Calculated properties

| compound | space group | case | functional | remark | result | lab value |
|---|---|---|---|---|---|---|
| LiMnFe2O4 | P1 | element: Fe | PBEsol+U+V | - | mean U_LR 6.20 eV; metal–ligand Hubbard ⟨V⟩ (LR) 0.80 eV; d character of the VBM (PBEsol+U+V) 35 % | - |
| beta-NaBH4 | P4_2/nmc | - | DFT (r2SCAN) | - | crystal density 1.17 g/cm^3; E_coh 3.15 eV per atom | NaBH4 (Fm-3m): density 1.07 g/cm³ |
| monoclinic NaLaCrOsO6 | P2_1 | - | r²SCAN+U | - | net spin moment 0.00 μB per atom | - |
| cubic BaFe4P12 | Im-3 | - | DFT (r2SCAN) | - | mean atomic volume 14.4 A^3/atom | - |
| orthorhombic Sr2SiS4 | Ama2 | - | hybrid DFT (HSE06) | - | theoretical bandgap energy 4.43 eV | Sr2SiS4 (P21/m): optical gap 4.35 eV (roughly, the onset of absorption, at an unstated temperature, by diffuse reflectance, on a powder) |
| monoclinic LiSb3O8 | P2 | - | hybrid DFT (HSE06) | - | net spin moment 0.00 μB per atom | - |
| rhombohedral ScAlCO | R-3m | - | DFT (r2SCAN) | - | net spin moment 0.00 μB per atom | - |
| monoclinic SrCdFe2O5 | Cc | - | r²SCAN+U | - | net spin moment 0.00 μB per atom | - |
| LiAsSe2 | Cc | - | r²SCAN+D4 | - | enthalpy of formation -0.64 eV per atom | - |
| rhombohedral Ba2NCl | R-3m | - | HSEsol | - | net spin moment 0.00 μB per atom | - |
| monoclinic RbAuBr3 | C2/m | - | r²SCAN+rVV10 | - | theoretical bandgap energy 0.45 eV | - |
| orthorhombic Cr2TeO6 | P2_12_12 | - | r²SCAN+U | - | enthalpy of formation -1.86 eV per atom | - |
| orthorhombic TaNb3Fe2B4 | Amm2 | - | DFT (r2SCAN) | - | net spin moment 0.00 μB per atom | - |
| La2CrMoO6 | P21/c | - | DFT (r2SCAN) | - | net spin moment 0.00 μB per atom | - |
| trigonal LuAsOBr | P-3m1 | - | r²SCAN+rVV10 | - | enthalpy of formation -2.38 eV per atom | - |
| orthorhombic BeScAlS4 | Pnma | - | r²SCANh | - | theoretical lowest direct bandgap 2.60 eV; crystal density 2.74 g/cm^3; E_compound − E_competing phases 29 meV/atom | - |
| trigonal NaFe2O3 | P-3m1 | - | r²SCAN+rVV10 | - | enthalpy of formation -1.65 eV per atom | - |
| MnSb2Te4 | R-3m | - | r²SCAN+rVV10 | - | crystal density 6.29 g/cm^3; E_compound − E_competing phases 4 meV/atom; E_coh 2.97 eV per atom | - |
| Li2WO4·H2O | P2/c | - | G0W0 with the Bethe-Salpeter equation (from r²SCAN) | - | theoretical optical gap E_opt from G_0W_0 plus the Bethe-Salpeter equation 4.35 eV; lowest direct exciton energy (G0W0+BSE) 4.40 eV; theoretical binding energy of the exciton associated with the optical gap 1.86 eV | - |
| orthorhombic CrVO(PO4) | Imma | - | r²SCAN+rVV10 | - | highest magnetic moment on any atom 2.48 μ_B; magnetisation μ0M 0.00 T; energetic preference for ferromagnetism over the lowest-lying alternative ordering -70.2 meV per magnetic atom | - |
| orthorhombic GeTe2 | Ibam | - | r²SCAN+rVV10 | - | enthalpy of formation 0.01 eV per atom | - |
| hexagonal ScTa3N3 | P6_3mc | no spin | DFT (r2SCAN) | - | crystal density 12.60 g/cm^3; E_coh 7.45 eV per atom; density of states at the Fermi level 0.382 per eV per atom | - |
| rhombohedral CrRuBr6 | R3 | - | r²SCAN+U+rVV10 | - | mean atomic volume 26.4 A^3/atom | - |
| Cd3MnS4 | P-43m | - | DFT (r2SCAN) | - | mean atomic volume 24.4 A^3/atom | - |
| orthorhombic K2Be2MnS4 | I222 | - | DFT (r2SCAN) | - | enthalpy of formation -1.26 eV per atom | - |
| tetragonal Ti2O | I4_1/amd | - | DFT (r2SCAN) | - | mean atomic volume 12.2 A^3/atom | - |
| trigonal LiY2C | P-3m1 | - | DFT (r2SCAN) | - | crystal density 3.53 g/cm^3; E_coh 4.63 eV per atom; density of states at the Fermi level 0.38 per eV per atom | - |
| orthorhombic K2Mn3P3 | Imm2 | - | DFT (r2SCAN) | - | crystal density 3.13 g/cm^3; E_compound − E_competing phases 191 meV/atom; E_coh 3.19 eV per atom; density of states at the Fermi level 0.20 per eV per atom | - |
| TaCo8 | I4/mmm | - | DFT (r2SCAN) | - | mean atomic volume 11.4 A^3/atom | - |
| TlCrO3 | Pnma | - | a study of an altermagnet's splitting in HSE06 (with r²SCAN+U's k-mesh correction) | from a coarse k-mesh | average altermagnetic spin splitting (HSE06) 0.026 eV | - |
| tetragonal Hf5FeTe2 | I4/mcm | - | r²SCAN+rVV10 | - | highest magnetic moment on any atom 2.55 μ_B; magnetisation μ0M 0.17 T; absolute DOS spin polarization at EF 4 %; energetic preference for ferromagnetism over the lowest-lying alternative ordering 29 meV per magnetic atom | - |
| trigonal Li10Ca2O7 | P-3m1 | - | DFT (r2SCAN) | - | theoretical lowest direct bandgap 5.19 eV | - |